cubic BaCl2 [Fm-3m] by PET-OMAD-S (machine-learned potential) → mean atomic volume 31.7 Å3/atom [measured: volume = 32.95 Å³/atom (diffraction)]
disodium oxide [Fm-3m] by PBE+D3 → conduction-band effective mass 0.33 mₑ
Al2PSb [P-4m2], +1.2% uniaxial strain along [110] by PBEsol+D3(BJ) → ΔE vs. the undeformed cell 0.683 meV atom⁻¹, σ (uniaxial, tension positive) 0.819 GPa
CaC2-I [I4/mmm] by DFT (r2SCAN) → lattice parameter a 3.873 angstrom, c lattice constant 6.406 angstrom, density ρ 2.216 g cm⁻³, mean NN distance 1.695 angstrom, shortest center-to-vertex distance in the Ca coordination polyhedron 2.576 angstrom, first-shell Ca bond distance (max.) 2.809 angstrom [measured: a = 3.87, c = 6.37 Å (C11 tetragonal), density = 2.27 g/cm³]